Simulation summary

1. AgCsAsCl6 (C2): DFT-r2SCAN (remark: without LO-TO splitting) maximum zone-center phonon frequency (no LO-TO splitting) 301 1/cm
2. Ba2AgAuO4 (C2/m), +2.25% shear strain between [100] and [001]: DFT-r2SCAN (remark: without LO-TO splitting) maximum zone-center phonon frequency (no LO-TO splitting) 550 1/cm
3. PtCuCaSi2 (I-4m2), +2.4% (001) biaxial strain, out-of-plane dimension fixed: HSEsol (remark: without LO-TO splitting) maximum zone-center phonon frequency (no LO-TO splitting) 364 1/cm
4. CdSe (R3m), -2% [1-100] uniaxial strain: DFT-HSE06 (remark: without LO-TO splitting) maximum zone-center phonon frequency (no LO-TO splitting) 200 1/cm
5. Al3P2As (Pmm2): DFT-r2SCAN (remark: without LO-TO splitting) maximum zone-center phonon frequency (no LO-TO splitting) 456 1/cm
6. β-As2Te3, (0001) in-plane biaxial strain of -0.8%: DFT (LDA) (remark: without LO-TO splitting) maximum zone-center phonon frequency (no LO-TO splitting) 202 1/cm [experiment: unstrained As2Te3 (R-3m): highest zone-centre phonon 198.3 cm⁻¹ (powder, 295 K, Raman scattering)]
7. Ba2GeI6 (R-3m): rVV10 (remark: without LO-TO splitting) maximum zone-center phonon frequency (no LO-TO splitting) 138 1/cm
8. TiNbSb (P4/nmm): DFT-PBEsol (remark: without LO-TO splitting) maximum zone-center phonon frequency (no LO-TO splitting) 328 1/cm